Simulation summary

formula	symmetry	system	functional	result	measured
Ba₂C₂Te	C2/m	-	r²SCAN+D3(BJ)-ATM	hole mass (harmonic mean over directions) 0.741 m_e	-
W₂Rh₂CuAl₃	P4mm	using the W₂Ag₂CuAl₃ cell parameters	PBEsol	phonon-limited resistivity at 300 K 57.7 μΩ cm	-
magnesium telluride	F4̄3m	(001)-plane biaxial strain: +1.6%	MACE-MPA-0+D3(BJ) (machine-learned potential)	volume 33.0 Å³/atom	unstrained MgTe (P63mc): volume 32.42 Å³/atom (diffraction)
NbAs	I41md	-2.4% biaxial strain in the (100) plane	SOGGA11	lowest optical phonon at the zone centre (negative if imaginary) 142.5 cm⁻¹	-